NaKCl2 (space group Cmcm) was studied in DFT-LDA, where its effective mass of electrons equals 0.43 m_e.
Within MACE-MPA-0+D3(BJ) (machine-learned potential), Al4GaP5 (space group Cm) is found to have an average volume per atom of 20.2 Å3/atom.
In2AsSb (space group P-4m2) was studied in PBEsol0, where its computed largest eigenvalue gap in the neighborhood of the Fermi level equals 0.953 eV and its computed electronic gap between occupied and empty levels equals 0.953 eV. Experimentally, InAs0.50Sb0.50 (alloy, zinc blende, F-43m) has a band gap of 0.11 eV (film, 5 K, magneto-infrared transmission).
Within DFT (r2SCAN), YScNb2O8 (space group P2) is found to have a density of 5.151 g/cm3, an average distance from each atom to its closest neighbor of 1.953 Å, a length of lattice vector a of 4.999 Å, a unit-cell edge length b of 5.597 Å, a c-axis lattice parameter of 5.168 Å and a ∠(a, c) of the conventional cell of 93.62 °.
Within DFT-LDA, the Si_Al defect in Ga3AlP4 (space group R3m) (1-in-4 replacement) is found to have a computed largest eigenvalue gap in the neighborhood of the Fermi level of 1.047 eV and a computed electronic gap between occupied and empty levels of 0.000 eV.
The V_C^0 defect in 211 MAX phase Nb2AlC (32-atom cell, chemical potentials of the pure elements) was studied in vdW-DF-cx (remark: doubtful: it includes the strain energy of another functional's geometry), where its formation energy equals 2.84 eV.
MoMnCo2P2 (space group Pmn21) was studied in DFT (r2SCAN), where its density of states within about 0.4 eV of the Fermi energy equals 0.492 states/eV per atom, its electron spin polarization in an energy window around E_F equals -2.04 % and its maximum local spin moment equals 3.241 Bohr magnetons.
Si(110) surface (H-capped slab of thickness 11.6 Å) was studied in HSE06@PBE, where its computed E_g equals 1.62 eV. Measurements on bulk Si (Fd-3m) find a band gap of 1.11 eV (298 K).
RuCoNiSi6(100) surface (space group Imm2) (d_slab = 5.7 Å) was studied in DFT (r2SCAN), where its WF equals 4.90 eV.
In5N2As3(11-20) surface (space group R3m) (d_slab = 7.9 Å) was studied in DFT (PBEsol), where its computed E_g equals 0.44 eV.
Within PET-OMat-S (machine-learned potential), SeS3 (space group Im-3m) is found to have an arithmetic mean of the Voigt and Reuss shear moduli of 19.68 GPa, a Young's modulus E in the Hill approximation of 54.35 GPa, a Poisson's ratio (Hill) of 0.381, a polycrystalline longitudinal sound velocity of 5.122 km/s, a shear sound speed (polycrystalline) of 2.249 km/s and a Debye temperature Θ_D from the average sound velocity of 284.9 K.
The (0001) surface of InCu3O2 (space group R-3m) (13.1 Å film) was studied in DFT (PBEsol), where its computed minimum direct energy gap equals 0.422 eV.
Hf4ZrSe10 (space group C2/m) was studied in PET-OMAD-S+D3(BJ) (machine-learned potential), where its arithmetic mean of the Voigt and Reuss shear moduli equals 32.63 GPa, its Young's modulus E in the Hill approximation equals 78.26 GPa and its Poisson's ratio (Hill) equals 0.199.
Mg2SnSiN4(100) surface (space group I-4) (d_slab = 9.4 Å) was studied in DFT-LDA (remark: doubtful: it includes the strain energy of another functional's geometry), where its surface energy per unit area equals 3.09 J m-2.
Within DFT (PBE), Ti3Co3Ge2Si (space group P-62m) is found to have a density of states within about 0.4 eV of the Fermi energy of 0.779 states/eV per atom, an electron spin polarization in an energy window around E_F of 3.65 % and a maximum local spin moment of 0.149 Bohr magnetons.
A freestanding sheet of BiSb3Se2Te4 (space group Pm) (2 layers thick) was studied in rSCAN (remark: doubtful), where its CBM depth below vacuum equals 4.12 eV.
MoP2(010) surface (space group Cmc21) (d_slab = 11.2 Å) was studied in DFT (r2SCAN), where its density of states within about 0.2 eV of the Fermi energy equals 0.219 states/eV per atom.
Within DFT (PBE), Hf2P3I3 (space group Pm) (remark: doubtful: it includes the strain energy of another functional's geometry) is found to have a ΔH_f of -0.44 eV atom⁻¹.
Within optB88-vdW, AuCu3OS(11-20) surface (space group R3m) (d_slab = 9.8 Å) is found to have an ionization energy of 5.47 eV.
TaW(010) surface (space group Cmmm) (d_slab = 13.9 Å) was studied in DFT-LDA, where its computed E_g equals 0.00 eV.
The Ti_i^0 defect in 1T-TiS2 (27-atom simulation cell, +1.5% equibiaxial strain parallel to (0001)) was studied in rSCAN (remark: doubtful), where its density of states within about 0.4 eV of the Fermi energy equals 0.429 states/eV per atom.
Within PET-OMat-S (machine-learned potential), HfZr4N5 (space group I4/m) is found to have an average volume per atom of 12.0 Å3/atom.
perovskite NaMgF3(001) surface (space group Pnma) (d_slab = 10.7 Å) was studied in DFT (PBEsol), where its CBM depth below vacuum equals 2.08 eV.
BaMg2PbSb (space group Pmm2) was studied in vdW-DF-C09, where its density of states within about 0.4 eV of the Fermi energy equals 0.204 states/eV per atom.
Within r2SCAN+D3(BJ), the Si_As defect (site 2 of 3) in InAl5As6 (space group P-3m1) (1-in-18 replacement) is found to have a density of states within about 0.4 eV of the Fermi energy of 0.236 states/eV per atom.
Within LAK, Mn substituting for Ti in TiPd2Zn (space group P4/mmm) (25% Mn) is found to have a density of states within about 0.4 eV of the Fermi energy of 0.522 states/eV per atom, an electron spin polarization in an energy window around E_F of 14.44 %, a net spin magnetisation per cell of 6.014 Bohr magnetons and a maximum local spin moment of 4.161 Bohr magnetons.
A (010)-oriented film of PtNiGeSi (approximately 12 Å thick, with Ir on the outermost Pt sites) was studied in DFT (r2SCAN) (remark: doubtful), where its total DOS at the Fermi energy equals 0.327 states/eV per atom.
MoGeSi(110) surface (space group I4mm) (d_slab = 4.6 Å) was studied in BLYP, where its WF equals 3.86 eV.
Within DFT-LDA, the (111) surface of vacancy-ordered double perovskite Rb2TeCl6 (space group Fm-3m) (18.3 Å film) is found to have a computed minimum direct energy gap of 2.576 eV.
ZrTiSi2(010) surface (space group Pmn21) (d_slab = 13.4 Å) was studied in r2SCAN+SOC (remark: doubtful: it includes the strain energy of another functional's geometry), where its surface energy per unit area equals 2.57 J m-2.
Within DFT (r2SCAN), a neutral Ti vacancy in Ba3TaTi2O9 (space group Cmmm) (30-atom cell, from the pure elements) (remark: doubtful: it includes the strain energy of another functional's geometry) is found to have a formation energy of 10.38 eV.
N substituting for O (next to 1 Ti) in Pb2ZrTiO6 (space group P4mm) (16.7% N) was studied in revPBE, where its computed largest eigenvalue gap in the neighborhood of the Fermi level equals 1.256 eV and its computed electronic gap between occupied and empty levels equals 0.000 eV.